First-principles data

Task: estimate the DFT (LDA) result for chalcopyrite copper aluminum disulfide (space group I4̄2d).
Answer: volume per atom 18 Å^3/atom
In the lab, CuAlS2 (I-42d) shows a volume of 18.57 Å³/atom (diffraction).

Q: What does rigid-ion Morse (force field) give for SnSiO₄ (space group Imm2)?
A: The lowest optical-branch frequency at the BZ center (negative for an imaginary mode) is 29.38 cm^-1.

Q: What does MACE-MPA-0 (machine-learned potential) give for ZrTi5C2N2 (space group C2) (remark: without LO-TO splitting)?
A: The top zone-centre optical mode is 592 cm^-1.

Q: What does SevenNet-0 (machine-learned potential) give for Ga₃TiN₄ (space group Pm3̄m)?
A: The bulk modulus B0 is 217 GPa.

Task: estimate the DFT (LDA) result for Sn₂Cu₅Ag (space group Pmm2) (biaxially strained by +0.8% in the (001) plane).
Answer: calculated E_gap 0.0 eV

Q: What does DFT (PBEsol) give for Cu₃CdS₄ (space group P3m1)?
A: The volume per atom is 19 Å^3/atom.

Q: What does WC give for copper (Cu) (space group Cmcm)?
A: The density of states N(E) averaged over approximately EF ± 0.2 eV is 0.296 states/eV per atom and the average electron speed at the Fermi level is 10.26 10⁵ m/s.

Task: estimate the MACE-MPA-0 (machine-learned potential) result for SnRuSr₂O₆ (space group I4/m) (-0.5% [001] uniaxial strain).
Answer: volume per atom 13 Å^3/atom

Q: What does PBE+U give for Gd2MnNiO6 (space group P21/c)?
A: The volume per atom is 11 Å^3/atom.

Q: What does DFT (PBEsol) give for NbTiGe₂ (space group Cmmm)?
A: The density of states N(E) averaged over approximately EF ± 0.2 eV is 0.536 states/eV per atom and the average electron speed at the Fermi level is 4.188 10⁵ m/s.

Q: What does SevenNet-l3i5 (machine-learned potential) give for K2NaCl3 (space group P3m1) (P3m1 order with 33% unlike pairs)?
A: The energy relative to the P3̄m1 ordering with 33% unlike pairs is 0.000 meV per atom.

Q: What does HSEsol give for TiCdN₂ (space group R3̄m) (biaxially strained by +1.6% in the (0001) plane)?
A: The calculated E_gap is 1.8 eV.